[DFT-PBE] Ag2TmY (Fm-3m, cubic): cell length a = 7.294 angstrom, calculated density = 8.106 g/cc, ⟨d_NN⟩ = 3.158 angstrom, minimum first-shell distance around Y = 3.158 angstrom, maximum distance from Y to its first-shell neighbors = 3.158 angstrom
[HSE06@PBE] ordered Mg3Sb1.5As0.5 (R-3m, rhombohedral), P = 4 GPa: theoretical smallest direct gap = 0.810 eV
[DFT-r2SCAN] cubic perovskite O3PbZr: conduction-band effective mass = 0.29 mₑ
[PET-OMat-S+D3(BJ) (machine-learned potential)] AlGaInN3 (Cm, monoclinic), +3% (001) biaxial strain: E_strained − E_unstrained = 18.96 meV atom⁻¹, ⟨σ_∥⟩ (tension positive) = 7.864 GPa
[DFT-PBE] 6H-CSi, input structure: variant 1 in space group P63mc: mean atomic volume = 10.5 A^3/atom [measured: volume 10.36 Å³/atom (6-layer polytype, diffraction)]
[DFT-PBE] Li2PbNAs (P4/mmm), +1% biaxial strain in the (001) plane: mean atomic volume = 16.7 A^3/atom
[MACE-MPA-0 (machine-learned potential)] Al2InN4Y (Pmmm, orthorhombic) (remark: without LO-TO splitting): highest Γ-point phonon frequency = 671 cm⁻¹
[PW91] cubic GaP: theoretical smallest direct gap = 1.840 eV [measured: smallest direct gap 2.78 eV (E0 end point of the alloy series)]
[DFT-r2SCAN] CdSe2Sn, isolated sheet, +3% uniaxial strain along the shortest lattice vector, other dimensions fixed: conduction-band effective mass = 0.33 mₑ
[PET-OMAD-S (machine-learned potential)] NaCaI3 (Pnma): mean atomic volume = 38.0 A^3/atom
[DFT-PBEsol] O4TaW (P-42_1m, tetragonal): density of states within about 0.4 eV of the Fermi energy = 0.377 states/eV per atom
[DFT-PBE] HfO8Ti2Zr (Amm2, orthorhombic): formation energy = -3.10 eV/atom
[SCAN] MnSe (I-4m2, tetragonal), +2% (110) biaxial strain, out-of-plane dimension fixed: maximum site-projected spin moment = 4.225 μB
[rev-vdW-DF2] ordered W0.75Mo0.25Te2 (P-6m2, hexagonal), -3% (0001) biaxial strain: theoretical energy band gap = 0.61 eV
[vdW-DF2] CuInSe2 (P-4m2): frequency of the lowest Γ-point optical mode (negative values denote imaginary frequencies) = 48.30 cm⁻¹
[HSE06@PBE] BeZnO2 (P3m1): theoretical smallest direct gap = 3.978 eV
[DFT (LDA)] GaPV (P-62m, hexagonal): density of states within about 0.2 eV of the Fermi energy = 0.734 states/eV per atom
[AM05] HIV (P6_3/mmc, hexagonal) (remark: doubtful: it includes the strain energy of another functional's geometry): formation energy = 0.19 eV/atom
[DFT-PBE] Co3Fe4Ni (Cmmm, orthorhombic): cell length a = 5.665 angstrom, b = 11.27 angstrom, c = 2.880 angstrom, calculated density = 8.290 g/cc, ⟨d_NN⟩ = 2.457 angstrom
[DFT-PBE] Al2C3Hf5 (R-3m, rhombohedral), with the lattice vectors of Ti5Al2C3: theoretical energy band gap = 0.00 eV
[RPBE] LiNiSSe (P3m1, trigonal): density of states within about 0.4 eV of the Fermi energy = 0.601 states/eV per atom
[PET-OMat-S+D3(BJ) (machine-learned potential)] HfSe6SnZr (P3m1, trigonal), -1% (0001) biaxial strain: E_strained − E_unstrained = 2.048 meV atom⁻¹, ⟨σ_∥⟩ (tension positive) = -1.357 GPa
[AM05] ordered Cd0.4Zn0.6O (Imm2, orthorhombic): mean atomic volume = 13.4 A^3/atom
[PBE+D3(BJ)] ordered Ta1.5Nb1.5Br8 (Cm, monoclinic), +0.5% (001) biaxial strain: maximum distance from Nb to its first-shell neighbors = 2.862 angstrom, lattice strain perpendicular to the (001) planes = -0.211 %